[PET-OMat-S (machine-learned potential)] YCuOSe [P4/nmm] (remark: without LO-TO splitting): maximum zone-center phonon frequency (no LO-TO splitting) = 509 cm-1
[DFT-r2SCAN] CdAuCuGeTe₄ [I4̄], cell parameters taken from CuAuCdSiTe₄: calculated band gap = 0.00 eV
[DFT-PBEsol] BeCaSe₂ [Cm]: bulk elastic modulus = 46 GPa
[DFT-r2SCAN] AlGa₃AsP₃ [Pm]: density ρ = 4.008 g/cm^3, mean nearest-neighbor separation = 2.374 angstrom, cell parameter a = 6.749 angstrom, b = 3.897 angstrom, c = 6.750 angstrom, angle β between the conventional lattice vectors a and c = 109.5 degrees
[DFT-PBEsol] GaSc₃N₄ [Pmmn]: density ρ = 5.046 g/cm^3, mean nearest-neighbor separation = 2.179 angstrom, cell parameter a = 3.119 angstrom, b = 4.451 angstrom, c = 12.36 angstrom, avg. NN distance at the Ga site (6 neighbors) = 2.162 angstrom
[SOGGA] SrTiF6 [R-3m], -2.25% biaxial strain in the (0001) plane: atomic volume = 12.4 Å³ per atom
[DFT-r2SCAN] NbHfN₂ [Pmm2]: electron-phonon coupling parameter = 0.568, electron mean free path (EMFP) at 300 K = 3.383 nm
[DFT-HSE06] wurtz-stannite CdCu₂SiSe₄, +3% uniaxial deformation along [010], cell otherwise fixed: mean nearest-neighbor separation = 2.386 angstrom, minimum first-shell distance around Se = 2.305 angstrom, longest Se bond length in the first coordination shell = 2.704 angstrom
[DFT-r2SCAN] Zn₂BaO₃ [Immm]: harmonic average of the effective mass of holes over crystal directions = 0.940 m₀
[optB86b-vdW] Sn₂Zr [Fddd]: calculated band gap = 0.00 eV
[HISS] La₄O [Pm3̄m], -1.6% (110) biaxial strain: calculated band gap = 0.00 eV
[GFN1-xTB (tight binding)] AlGa₅As₆ [P31m]: atomic volume = 23.6 Å³ per atom
[DFT-PBEsol] Ga5BSb6 [Pmm2]: enthalpy of formation = 0.02 eV atom⁻¹
[MACE-MPA-0 (machine-learned potential)] Al₆NbZr [Cmmm]: lowest optical phonon frequency at Γ (imaginary shown as negative) = 152.3 cm-1
[PBE0@PBE] BiTeCl [P63mc]: calculated band gap = 2.36 eV; vs observed: band gap = 0.7 eV (polar hexagonal layered, optical spectroscopy)
[MS-B86bl] MnTiTe₄ [P3̄m1], P = 1 GPa: calculated band gap = 0.00 eV
[vdW-DF-cx] Al₃PtRhRu [Amm2], -3% (001) biaxial strain: DOS near E_F (about ±0.2 eV) = 0.204 states/eV per atom
[RS-DDH] ZnMgSe₂ [R3m], -2.4% (0001) biaxial strain: calculated minimum direct energy gap = 2.955 eV
[PET-OMAD-S (machine-learned potential)] HgCdS₂ [Pmc2₁]: κ_l,avg (300 K) = 1.588 W/m-K, average lattice thermal conductivity of the isotopically pure crystal at 300 K = 1.602 W/m-K
[DFT-PBEsol] Zr₂SrBaO₆ [Imm2]: average ε_∞ = 4.811, zero-frequency electronic refractive index (directional average) = 2.193
[DFT-r2SCAN] In₇PSb₆ [I4̄m2]: atomic volume = 33.7 Å³ per atom
[DFT-PBEsol] Be₄CdS₄Se [I4̄m2]: harmonic average of the effective mass of holes over crystal directions = 0.491 m₀, Voigt–Reuss–Hill shear modulus = 46.27 GPa, Young's modulus (Voigt–Reuss–Hill average) = 117.5 GPa, elastic modulus C11 = 155.1 GPa, elastic modulus C12 = 31.08 GPa
[vdW-DF2] ZrHfS₃Te [Cm], +0.75% (100) biaxial strain: atomic volume = 28.1 Å³ per atom
[DFT-PBEsol] CaCo2Ge2 [I4/mmm]: atomic volume = 15.6 Å³ per atom
[DFT-r2SCAN] ZrGeO4 [Cmmm], +3% biaxial strain in the (001) plane (remark: without LO-TO splitting): maximum zone-center phonon frequency (no LO-TO splitting) = 751 cm-1; vs observed: unstrained ZrGeO4 (I41/a): highest zone-centre phonon = 802 cm⁻¹ (powder, Raman spectroscopy)
[r2SCAN+SOC] ZnPt₅ [Cmmm]: DOS near E_F (about ±0.2 eV) = 0.795 states/eV per atom
[DFT-PBEsol] double perovskite TaAlSr₂O₆, P = 2.5 GPa: calculated minimum direct energy gap = 3.600 eV
[PET-MAD-S 1.6 (machine-learned potential)] Al₂In₃AsSb₄ [R3m]: lowest optical phonon frequency at Γ (imaginary shown as negative) = 26.95 cm-1
[OFR2] IrNi2MgB [P4/mmm]: atomic volume = 12.0 Å³ per atom
[DFT-PBEsol] SnSi2 [I-4m2], +2% biaxial strain in the (001) plane: strain energy = 6.713 meV per atom, average of the two in-plane principal stresses (tension taken as positive) = 2.221 GPa
[DFT-PBEsol] CoGe₂ [Cmce], -1.5% (100) biaxial strain: atomic volume = 13.7 Å³ per atom
[PET-OMAD-S (machine-learned potential)] δ-TaNO, +1.5% biaxial strain parallel to (001), zero out-of-plane strain: strain energy = 10.57 meV per atom, average of the two in-plane principal stresses (tension taken as positive) = 8.248 GPa